Zr2TaGe2 (P4/mbm), (100) surface, 10.4 Å film | HSE06 | calculated VBM–CBM gap: 0.0 eV
Mg3S2Se (No. 71) | GW (G0W0 from PBEsol) | calculated VBM–CBM gap: 3.4 eV
ordered TiS0.5Te1.5 (No. 6), Sb_{Te} defect (site 2 of 3), 1 in every 12 substituted | r2SCAN+SOC | density of states N(E) averaged over approximately E_F ± 0.4 eV: 0.398 states/eV per atom
Hf3Ta2S6Se4 (No. 8) | MACE-MPA-0 (machine-learned potential) (remark: doubtful: it includes the strain energy of another functional's geometry) | enthalpy of formation: -1.3 eV/atom
Cs2NaScH6 (No. 225) | PBEsol | conduction-band effective mass: 0.84 mₑ
HfTiSi (No. 129) | OFR2 (remark: doubtful: it includes the strain energy of another functional's geometry) | enthalpy of formation: -0.7 eV/atom
ordered FeGa0.2Al0.8 (No. 123) | PBEsol | lattice parameter a: 2.849 Å | cell length c: 14.21 Å | crystallographic density D_x: 6.573 g/cm³ | average nearest-neighbor distance: 2.460 Å | minimum nearest-neighbour distance: 2.458 Å
Ga6N3P2As (No. 21), Si_{P} defect, 1 in every 4 substituted | r2SCAN+D4 | total magnetic moment per cell: 0.925 Bohr magnetons | largest single-site spin moment (m_max): 0.135 Bohr magnetons
ordered Mg2Si0.5Ge0.5O4 (No. 156) | PBEsol | conduction-band effective mass: 0.41 mₑ
CaMg2Ir (No. 63), Ag_{Mg} defect, 1 in every 16 substituted | r2SCAN | lattice parameter a: 4.248 Å | cell parameter along the b axis: 10.27 Å | cell length c: 8.020 Å | average bond length at the dopant site (12 nearest neighbors): 3.111 Å | ΔV_atom/V_atom: -0.786 %
Au2AgCuIn (No. 160), (11-20)-oriented surface, thickness t = 4.5 Å | r2SCAN | average nearest-neighbor distance: 2.674 Å | film thickness t from the outermost nuclear positions: 3.876 Å | minimum nearest-neighbour distance: 2.353 Å
MgScPt6 (No. 123) | r2SCAN | calculated VBM–CBM gap: 0.0 eV
TiMoCN (No. 186), S_{N} defect, 1 in every 8 substituted | LDA | density of states N(E) averaged over approximately E_F ± 0.4 eV: 0.708 states/eV per atom | total magnetic moment per cell: 0.006 Bohr magnetons | largest single-site spin moment (m_max): 0.001 Bohr magnetons
RbCdBiCl6 (No. 149) | PBEsol | conduction-band effective mass: 1.06 mₑ
Zr3Pd5 (P4/mmm) | r2SCAN | density of states N(E) averaged over approximately E_F ± 0.4 eV: 0.550 states/eV per atom
Ti6PdSn (No. 200), neutral V_{Sn} defect, 32-atom simulation cell, with respect to the elemental phases | OFR2 (remark: doubtful: it includes the strain energy of another functional's geometry) | E_f: 4.1 eV
B3N2P (No. 119), (100)-oriented surface, thickness t = 8.3 Å | PET-OMAD-S (machine-learned potential) | surface energy γ: 1.3 J/m²
TiV2Ru (No. 216), neutral vanadium-on-Ru antisite, 32-atom simulation cell, with respect to the elemental phases | PET-OMAD-S (machine-learned potential) | E_f: 1.0 eV
IrRh2Co4 (No. 12), Pd_{Rh} defect, 1 in every 10 substituted | PBEsol | lattice parameter a: 8.521 Å | cell parameter along the b axis: 2.610 Å | cell length c: 7.588 Å | average bond length at the dopant site (12 nearest neighbors): 2.598 Å | ΔV_atom/V_atom: 0.308 %
ZrMoAl6 (P4/mmm), Hf substituting for Zr, 1 in 4 | r2SCAN-L | substitutional energy: 0.3 eV
SrPd3Au2 (No. 191), Ba_{Sr} defect, 1 in every 6 substituted | HSE06 | density of states N(E) averaged over approximately E_F ± 0.4 eV: 0.336 states/eV per atom
HfSn3S5Se3 (No. 8), I_{Se} defect (site 2 of 3), 1 in every 6 substituted | PBEsol | substitutional energy: -0.3 eV
YMnCo4 (F-43m), neutral Co-on-Y antisite, 24-atom cell | r2SCAN | avg. 1NN radial relaxation around the defect (+ outward, − inward): -0.123 Å | largest host-atom relaxation distance: 0.293 Å
Pt7Cu (No. 225), Re_{Pt} defect (next to 12 Pt), 1 in every 28 substituted | PBEsol (remark: doubtful) | substitutional energy: -1.1 eV
BaFeN3 (No. 12) | r2SCAN | enthalpy of formation: -0.3 eV/atom
LaRuNAs (No. 129), (100)-oriented surface, thickness t = 8.1 Å | HSEsol | density of states N(E) averaged over approximately E_F ± 0.2 eV: 0.235 states/eV per atom
In16P2CAs13 (No. 38) | HSE06 | calculated largest energy gap near the Fermi level: 0.443 eV | calculated HOMO-LUMO gap: 0.000 eV
ordered Cs0.5Rb1.5CaH4 (No. 38) | r2SCAN | atomic volume: 22 Å³/atom
InAl2N3 (No. 9) | PBEsol | atomic volume: 12 Å³/atom
MnFe2Ge (Fm-3m), (110) surface, 4.0 Å film | PBEsol | surface energy γ: 2.3 J/m²
CdSe (No. 59), (100)-oriented surface, thickness t = 4.3 Å | LDA | VBM depth below vacuum: 6.1 eV [experimental value: CdSe (P63mc): ionisation energy = 6.62 eV (photoemission)]
Ba2Ag4SnAs3 (No. 115) | optPBE-vdW (remark: doubtful) | density of states N(E) averaged over approximately E_F ± 0.4 eV: 0.346 states/eV per atom